Calculations on Li2MgPd in Fm-3m with r²SCAN yield an average volume per atom of 15.2 Å³ per atom.
With r2SCAN+rVV10, we obtain for Na4WMo3O14 in C2/c an average volume per atom of 13.9 Å³ per atom.
Calculations on lithium borohydride (LiBH4) in Cc with r2SCAN+rVV10 yield an average volume per atom of 8.0 Å³ per atom.
With r²SCAN, we obtain for Ba4PtBiP in P4/mmm an average volume per atom of 37.5 Å³ per atom.
Calculations on LuRuSi in Pnma with r²SCAN yield an average volume per atom of 17.0 Å³ per atom.
With r2SCAN+rVV10, we obtain for Rb3TaS4 in Pnma an average volume per atom of 31.5 Å³ per atom.
Calculations on ZnHfF6 in P42/m with r²SCAN yield an average volume per atom of 11.1 Å³ per atom.
Calculations on ScNi2Al in Fm-3m with PBE yield an average volume per atom of 13.9 Å³ per atom.
With r2SCAN+rVV10, we obtain for ZnHfN2 in P63mc an average volume per atom of 12.0 Å³ per atom.
With r2SCAN+rVV10, we obtain for Cs2TlBeI5 in I4/mcm an average volume per atom of 42.1 Å³ per atom.
With r²SCAN, we obtain for CaTa3H6 in P-4m2 an average volume per atom of 9.8 Å³ per atom.
With r²SCAN, we obtain for RbTaMoO6 in C2 an average volume per atom of 15.6 Å³ per atom.
Calculations on Cs3SbTe3 in R3m with r2SCAN+rVV10 yield an average volume per atom of 46.0 Å³ per atom.
With r²SCAN, we obtain for Be7GeN6 in R-3m an average volume per atom of 7.7 Å³ per atom.
With r2SCAN+rVV10, we obtain for Ca2LaP2 in P-3m1 an average volume per atom of 32.0 Å³ per atom.
Calculations on sodium bis(oxalato)borate (NaBC4O8) in P4/nbm with r²SCAN yield an average volume per atom of 11.4 Å³ per atom. In experiments on NaBC4O8 (Cmcm), the volume is 11.74 Å³/atom (295 K, diffraction).